Simulation summary

| Crystal | Space group | System | Theory | Remark | Result | lab value |
|---|---|---|---|---|---|---|
| CuInSn | P4mm, No. 99 | at 4 GPa | r²SCAN | - | unit-cell parameter a 3.142 Å; c-axis length 11.97 Å; ρ 8.349 g/cm3; average nearest-neighbor distance ⟨d$_{NN}$⟩ 2.858 Å | - |
| Na2H4ScO4Cl | P4/nmm | on the lattice of Na2H4AlO4Cl | GGA-PBEsol | - | theoretical E$_{g}$ (direct) 4.662 eV | - |
| LaZrNi$_{2}$Ge$_{2}$ | P$\bar{3}$m1, No. 164 | - | GGA-PBEsol | - | formation enthalpy -0.8 eV atom⁻¹ | - |
| Ta3Pb | I-42m | - | r²SCAN | - | DOS within ~0.4 eV of E$_{F}$ 0.526 states/eV per atom | - |
| C8H18N2O4 | C2/m | - | rVV10 | - | V/N 8 Å^3/atom | volume 8.38 Å³/atom (298 K, diffraction) |
| CuAl$_{3}$As$_{2}$Se$_{2}$ | P$\bar{4}$m2, No. 115 | - | HSE06 | - | formation enthalpy -0.7 eV atom⁻¹ | - |
| TaCo$_{3}$B$_{2}$ | P6/mmm, No. 191 | - | HSE12s | without LO-TO splitting | highest Γ-point phonon frequency 737 1/cm | - |
| CoAu2AgIn2 | R3m | - | PBEsol+DMFT | - | maximum long-time d-shell magnetic moment in the paramagnetic phase 1.750 μ_B; maximum instantaneous local moment of a d shell 1.905 μ_B | - |